Benchmark for C10H9ClO2 (P-1)

Volume: calculated: r2SCAN+rVV10 9.7 Å³/atom | measured: 10.59 Å³/atom (296 K, diffraction)